According to r2SCAN meta-GGA, BiMnSe3 (space group P21/m) has a net magnetic moment μ of 0.7 μ_B/atom.
At the r2SCAN meta-GGA level, TaNb3Mo4 (space group P2/m) shows a θD from the mean sound velocity of 346.1 K.
According to TASK, a neutral vacancy on the vanadium sublattice (v_V) in TaVMoRu (space group P4mm, No. 99) (supercell of 32 atoms) has an electronic density of states near the Fermi level (within about 0.4 eV) of 0.556 states/eV per atom.
At the PET-MAD-S 1.6 (machine-learned potential) level, Sc6In2N (space group Fm-3m, No. 225) shows an E_f of -0.9 eV/atom.
At the mBEEF level, Na substituting for Ti in TiCr2 (space group Fd-3m) (1 in 8) shows a substitution energy of 4.9 eV.
At the HSE06 hybrid DFT level, a neutral vacancy on the Ge sublattice (V_Ge) in Ta2Ge (space group I4/mcm, No. 140) (supercell of 24 atoms) shows an electronic density of states near the Fermi level (within about 0.4 eV) of 0.484 states/eV per atom.
At the GAM level, ZrNi2Sn(11-20) surface (space group P63/mmc, No. 194) (film thickness 10.6 Å) shows a work function Φ of 4.2 eV.
At the HISS level, MgLa2Y(110) surface (space group P4mm, No. 99) (film thickness 10.4 Å) shows an electronic density of states near the Fermi level (within about 0.2 eV) of 1.040 states/eV per atom.
According to r2SCAN meta-GGA, Ag5Cu3 (space group C2/m, No. 12) has a mean atomic volume of 15 Å³/atom.
According to r2SCAN meta-GGA, MgHgS2 (space group R-3m) has a calculated widest DOS gap near the Fermi level EF of 1.871 eV and a calculated energy gap between occupied and unoccupied states of 1.871 eV.
According to PET-OMat-S (machine-learned potential), Co2NiGa3(110) surface (space group P4/mmm, No. 123) (film thickness 5.9 Å) has an E_surf of 1.3 J m-2.
At the HSE06 hybrid DFT level, P substituting for C (next to 4 Si) in SnSi5C6 (space group C222) (1 in 12) (remark: doubtful: it includes the strain energy of another functional's geometry) shows a substitution energy of 2.1 eV.
At the r2SCAN meta-GGA level, the (100) surface of SrScIn (space group P4/nmm) (7.4 Å film) shows an average nearest-neighbor distance of 3.053 angstrom, a height difference between the highest and lowest nuclei in the film of 4.872 angstrom and a minimum nearest-neighbour distance of 2.876 angstrom.
According to r²SCAN+SOC, a Ge dopant on a C site (Ge_C) (site 3 of 3) in Ti8C4O3 (space group C2/m, No. 12) (1 out of 8) has an electronic density of states near the Fermi level (within about 0.4 eV) of 0.433 states/eV per atom.
At the WC level, SrRu2Ge2(101) surface (space group I4/mmm, No. 139) (film thickness 11.9 Å) shows a work function Φ of 4.3 eV.
At the SevenNet-0 (machine-learned potential) level, the (100) surface of Pt8Ni (space group I4/mmm) (4.1 Å film) shows an E_surf of 2.0 J m-2.
At the r2SCAN meta-GGA level, Ta4Nb2V (space group P21/m, No. 11) shows a calculated electronic band gap of 0.0 eV.
At the OFR2 level, a neutral vacancy on the Ag sublattice (V_Ag) (next to 4 Ag, 4 Al and 4 Cu) in Ag4CuAl3 (space group P2/m, No. 10) (supercell of 32 atoms) shows an electronic density of states near the Fermi level (within about 0.4 eV) of 0.270 states/eV per atom.
According to PET-OMAD-S (machine-learned potential), the (11-20) surface of Ti4GaAlN2 (space group P-6m2) (7.4 Å film) has an E_surf of 2.4 J m-2.
According to DFT (PBEsol), BaHCl2 (space group P2/m, No. 10) has a θD from the mean sound velocity of 216.2 K.
At the N12 level, Si substituting for Ge in Rh3Ge2 (space group P-3m1) (1 in 12) (remark: doubtful: it includes the strain energy of another functional's geometry) shows a substitution energy of -0.8 eV.
According to PET-OMAD-S (machine-learned potential), Ca5Au4In (space group P4/mmm, No. 123) has a bulk modulus B0 of 50 GPa.
According to SCAN, IrRhSn (space group Pnma) (remark: doubtful: it includes the strain energy of another functional's geometry) has an E_mix (ref. Rh2Sn and Ir2Sn, both Pnma) of -3.286 meV atom⁻¹.
According to DD-RSH-CAM, a Ga dopant on a Cu site (Ga_Cu) in MgCu2SiS4 (space group Pmn21, No. 31) (with 25% gallium) has a calculated widest DOS gap near the Fermi level EF of 2.733 eV and a calculated energy gap between occupied and unoccupied states of 2.733 eV. In the lab, undoped MgCu2SiS4 (Pmn21) shows a band gap of 3.2 eV (powder, UV/Vis/NIR diffuse reflectance).